First-principles data

With PBEsol+DMFT, we obtain for Zn substituting for In in In2MnZr2S6 (C2/m) (1 in 6) (remark: not the ground state) a largest lasting moment of a d shell in the paramagnet of 4.725 μB and a largest instantaneous moment of a d shell of 4.755 μB.
With DFT-r2SCAN, we obtain for a (101)-oriented film of LaRu2Sb2 (about 8 Å thick (on the ordered crystal's own axes), with Bi for the outermost Sb) a density of states within about 0.2 eV of the Fermi level of 0.668 states/eV per atom.
With DFT-PBEsol, we obtain for BaAg2 (P6/mmm) a density of states within about 0.2 eV of the Fermi level of 0.406 states/eV per atom, a mean Fermi velocity of 5.727 10⁵ m/s, a shear modulus (Hill average) of 16.57 GPa, a Young's modulus (Hill average) of 43.49 GPa, an elastic constant C11 of 75.25 GPa and an elastic constant C12 of 43.68 GPa.
With DFT-r2SCAN, we obtain for InAl3N3P (P3m1) a lattice constant a of 3.379 Å and a lattice constant c of 11.24 Å.
Calculations on the neutral H_i defect in Ga5AlSn (P4/mmm) (28-atom cell) with DFT (LDA) yield a density of states within about 0.4 eV of the Fermi level of 0.379 states/eV per atom.
Calculations on a (10-10)-oriented film of MgSc3In2 (about 9 Å thick ({211} on the underlying cubic axes)) with HSEsol yield a density of states within about 0.2 eV of the Fermi level of 0.686 states/eV per atom.
With BEEF-vdW, we obtain for full-Heusler HfNi2Sn (Fm-3m) a density of states within about 0.4 eV of the Fermi level of 0.567 states/eV per atom.
With BEEF-vdW, we obtain for the neutral Ti_Al defect in Ti2CuAl3 (P6_3/mmc) (36-atom cell) a density of states within about 0.4 eV of the Fermi level of 0.798 states/eV per atom, a spin polarisation near the Fermi level of -11.65 %, a net spin moment of the cell of 6.742 μB and a largest spin moment on one atom of 0.481 μB.
With DFT-r2SCAN, we obtain for Y4HfZr2O12 (P-1) a density of 6.022 g/cm³, a mean distance to the nearest neighbour of 2.114 Å, a lattice constant a of 6.317 Å, a lattice constant b of 6.358 Å, a lattice constant c of 6.526 Å and a mean distance from Zr to its 6 nearest neighbours of 2.126 Å.
With r²SCAN+rVV10, we obtain for the Ge_W defect (5-fold site) in triclinic La2W2O9 (1 in 4) a net spin moment of the cell of 2 μB and a largest spin moment on one atom of 0.595 μB.
With HSE12s, we obtain for the neutral v_Y defect (next to 2 Cu and 5 Pd) in Y4Pd3Cu (Pmm2) (32-atom cell) a density of states within about 0.4 eV of the Fermi level of 0.592 states/eV per atom.
With DFT-HSE06, we obtain for CsYHgSe3 (Cmcm) a calculated smallest direct gap of 2.372 eV. Experimentally, CsYHgSe3 (Cmcm) has a band gap of 2.54 eV (single crystal, (001) face, single-crystal optical absorption).
With DFT-PBEsol, we obtain for the neutral Cr_Zr defect (site 3 of 3) in Zr6CrN7 (R-3m) (42-atom cell, from the pure elements) (remark: doubtful: it relaxed to a cell whose proportions differ from the given one's by over 8%) a defect formation energy of 3.57 eV.
With DFT-r2SCAN, we obtain for the Pt_Li defect in Cs2LiPO4 (Cmc2_1) (1 in 4) a substitution energy of 5.80 eV.
Calculations on a neutral As interstitial in Ga3Al3As2Sb4 (Pmm2) (24-atom cell) with optPBE-vdW yield a calculated gap between filled and empty levels of 0.000 eV.
With GAM, we obtain for the (100) surface of LaPtAuAl2 (P4/nmm) (8.7 Å film) (remark: doubtful: it includes the strain energy of another functional's geometry) a surface energy of 1.16 J/m2.